First-principles data

GGA-PBEsol predicts that Ag$_{5}$Ir$_{2}$ (space group #12) (remark: without LO-TO splitting) has a highest optical phonon frequency at Γ of 200 1/cm.
GGA-PBEsol gives CdPtSn2O6 (space group Cmmm) (+0.75% uniaxial strain along [001]) (remark: without LO-TO splitting) a highest optical phonon frequency at Γ of 703 1/cm.
r²SCAN predicts that Sr2SnO4 (space group Cmce) (remark: without LO-TO splitting) has a highest optical phonon frequency at Γ of 766 1/cm.
r²SCAN predicts that chalcopyrite MgSiAs$_{2}$ (+1.5% isotropic strain within the (001) plane) (remark: without LO-TO splitting) has a highest optical phonon frequency at Γ of 391 1/cm.
LC-ωPBE+SOC gives In2O3 (space group P63/mmc) (remark: without LO-TO splitting) a highest optical phonon frequency at Γ of 645 1/cm. As measured, In2O3 (cubic bixbyite, Ia-3) has a highest zone-centre phonon of 628 cm⁻¹ (powder, 300 K, Raman scattering).
SevenNet-0 (machine-learned potential) gives open-framework Si (Si24) (+1% isotropic strain within the (010) plane) (remark: without LO-TO splitting) a highest optical phonon frequency at Γ of 426 1/cm. Experiment gives unstrained Si (Fd-3m) a highest zone-centre phonon of 520 cm⁻¹ (Raman scattering).
HSE predicts that ZnS (space group P3m1) (+2% biaxial strain in the (10-10) plane) (remark: without LO-TO splitting) has a highest optical phonon frequency at Γ of 334 1/cm. In the lab, unstrained ZnS (F-43m) shows a highest zone-centre phonon of 276.9 cm⁻¹ (inelastic neutron scattering at room temperature).
PET-OMAD-S (machine-learned potential) predicts that AlMgBa (space group #139) (-2% uniaxial deformation along [110]) (remark: without LO-TO splitting) has a highest optical phonon frequency at Γ of 295 1/cm.
rVV10 gives SnGeSeTe (space group P21/m) (+2% uniaxial strain along [010]) (remark: without LO-TO splitting) a highest optical phonon frequency at Γ of 182 1/cm.
PET-OMat-S+D3(BJ) (machine-learned potential) predicts that Mg$_{2}$Cd$_{4}$STe$_{5}$ (space group #156) (remark: without LO-TO splitting) has a highest optical phonon frequency at Γ of 290 1/cm.
SevenNet-0 (machine-learned potential) predicts that Al$_{2}$SrO$_{4}$ (space group #62) (remark: without LO-TO splitting) has a highest optical phonon frequency at Γ of 737 1/cm.
HISS gives Au$_{2}$RhSc (space group #123) (remark: without LO-TO splitting) a highest optical phonon frequency at Γ of 225 1/cm.